At the PBE+D3 level, MgZn2Se3 (space group Immm) shows an average volume per atom of 19.6 Å^3/atom.
According to LDA, Sn3GeS2Se6 (space group P-3m1) (-1.6% biaxial strain in the (0001) plane) has an average volume per atom of 22.8 Å^3/atom.
At the PBEsol level, InGaO3 (space group R32) (+0.5% biaxial strain in the (0001) plane) shows an average volume per atom of 11.3 Å^3/atom. When unstrained InGaO3 (P63/mmc) is measured, the volume is 11.42 Å³/atom (diffraction).
According to r2SCAN, ordered Sc0.8In0.2N (space group Immm) (+1.2% uniaxial strain along [001]) has an average volume per atom of 11.8 Å^3/atom.